Simulation summary

Within PBEsol+U, monoclinic ZnCr2O2Se2 (Cm) is found to have a largest local spin magnetic moment μ_spin of 3.265 μ_B.
Within PBEsol, orthorhombic hafnium tungsten titanium oxide HfWTi2O8 (Cmm2) (remark: doubtful) is found to have a largest local spin magnetic moment μ_spin of 0.323 μ_B.
Within PBE, rhombohedral chromium iron oxide Cr3FeO6 (R3) is found to have a largest local spin magnetic moment μ_spin of 3.796 μ_B.
Within PBEsol+U, triclinic sodium copper palladium fluoride Na4CuPdF8 (P-1) is found to have a largest local spin magnetic moment μ_spin of 0.769 μ_B.
Within PBE, a neutral vacancy on the Si sublattice (V_Si) (site 1 of 2) in tetragonal HfZrSi2O8 (I-4) (calculated in a cell of 24 atoms) (remark: doubtful) is found to have a largest local spin magnetic moment μ_spin of 0.430 μ_B.
tetragonal hafnium vanadium oxide HfVO4(1 1 0) (I4_1md) (d_slab = 9.5 Å) was studied in PBE, where its largest local spin magnetic moment μ_spin equals 1.195 μ_B.
Within LDA, rhombohedral CrSiTe3 (R-3) is found to have a largest local spin magnetic moment μ_spin of 3.031 μ_B. Experimentally, it has an ordered moment of 2.86 μB (layered rhombohedral, single crystal, for Cr, 2 K, dc magnetization).
rhombohedral aluminum bismuth iron oxide AlBiFe2O6 (R3) was studied in LDA, where its largest local spin magnetic moment μ_spin equals 3.832 μ_B.